Computed values

[GW (G₀W₀@r2SCAN)] zircon-type yttrium phosphate: calculated E_gap = 9.25 eV [lab value: optical gap 8.55 eV (powder, 7 K, exciton peak in VUV luminescence excitation spectrum)]